We ran r2SCAN+D3(BJ)-ATM on In4NSbAs2 (Pm) and found that its E_f is -0.1 eV/atom.

When BaHSI (P63mc) is calculated with r²SCAN (remark: doubtful), the orientationally averaged effective hole mass (harmonic average) is 2.730 m_0.

We ran SevenNet-l3i5 (machine-learned potential) on Li2IrIn intermetallic (F-43m) and found that its E_f is -0.3 eV/atom.

We ran LDA on strontium nickel oxide (Sr2NiO3) (Immm) and found that its electronic density of states near the Fermi level (within about 0.2 eV) is 0.428 states/eV per atom, its spin polarization near the Fermi level is -27.98 % and its highest spin magnetic moment among all atomic sites is 0.152 μB.

We ran r²SCAN on GdPd2In intermetallic (Fm-3m) (ε_biax = -1% in the (001) plane) and found that its volume per atom is 19 Å³/atom. Experiment gives unstrained GdPd2In (Fm-3m) a volume of 19.27 Å³/atom (diffraction).

We ran TPSS on ordered Mg0.5Zn0.5S0.25Te0.75 (Pmm2) and found that its volume per atom is 29 Å³/atom.

We ran r²SCAN on silver copper scandium selenide (AgCuSc2Se4) (I-42m) (under uniaxial strain of +1.5% in the [001] direction, other dimensions fixed) and found that its average nearest-neighbor distance is 2.509 Å, its smallest first-neighbour distance of scandium is 2.587 Å and its maximum first-shell bond length around scandium is 2.587 Å.

When PtN2O2 (R-3m) is calculated with rev-vdW-DF2, the E_f is -0.4 eV/atom.

When Ti7NbC4 (R3m) is calculated with r2SCAN+SOC, the volume per atom is 13 Å³/atom.

We ran PBEsol on TaVCrRu intermetallic (P4mm) and found that its volume per atom is 14 Å³/atom.

When ordered RbNaS0.5Te0.5 (P4mm) is calculated with PBEsol, the ε(0) is 10.

When ordered Mg0.125Hg0.25Zn0.625S (P3m1) is calculated with PBEsol, the effective mass of electrons is 0.14 m_0.

When ordered Al0.25Ga0.75P (Amm2) is calculated with GFN1-xTB (tight binding), the mixing energy relative to AlP and GaP in the P42/mnm structure is -31.27 meV/atom.

When AgLi2SO4F (P-42m) is calculated with r²SCAN, the E_f is -1.8 eV/atom.

We ran PBEsol on SrAuBi intermetallic (I41md) and found that its E_f is -0.7 eV/atom.

When wurtzite ZnSe (P63mc) (+1% biaxial strain in the (11-20) plane) is calculated with GW (G0W0@HSE06), the calculated smallest valence-to-conduction band gap at the same k-point is 2.837 eV. Measurements on unstrained ZnSe (wurtzite, P63mc) find a band gap of 2.8 eV.

We ran PET-OMat-S (machine-learned potential) on ScBC (P63/mmc) and found that its volume per atom is 9 Å³/atom.

When silica (P21/c) (ε_biax = -0.8% in the (001) plane) is calculated with HISS, the calculated VBM–CBM gap is 8.6 eV. In experiments on unstrained SiO2 (amorphous, fused silica), the band gap is 9.0 eV (298 K).

When copper iron antimonide (CuFeSb) (P4/nmm) is calculated with r2SCAN+rVV10, the magnetic moment per atom is 0.9 μ_B/atom. Measurements on CuFeSb (P4/nmm) find a saturation moment per atom of 0.5667 μB (polycrystal, 2 K, SQUID magnetometry).

We ran r²SCAN on orthorhombic barium disilicide (Pnma) (remark: doubtful) and found that its one-third of the trace of the high-frequency dielectric tensor is 10.29 and its n_∞ (orientational average) is 3.209.

When ordered Hg0.25Zn0.75Se0.5Te0.5 (Cm) is calculated with PET-OMAD-S (machine-learned potential) (remark: without LO-TO splitting), the highest-frequency Γ mode without LO–TO splitting is 210 1/cm.

We ran r2SCAN+D3(BJ) on CaGeAs2O8 (C2/m) (remark: without LO-TO splitting) and found that its highest-frequency Γ mode without LO–TO splitting is 949 1/cm.

We ran PBEsol on ordered Sc0.5In0.25Ga0.25N (Amm2) (-2.4% uniaxial strain parallel to [100]) and found that its total energy per atom referenced to zero strain is 4.391 meV/atom and its uniaxial stress σ (positive in tension) is -4.177 GPa.

We ran r²SCAN on yttrium scandium gallium nitride (YSc2GaN4) (Cmmm) ((001)-plane biaxial strain: -2.4%, cell clamped out of plane) (remark: without LO-TO splitting) and found that its highest-frequency Γ mode without LO–TO splitting is 662 1/cm.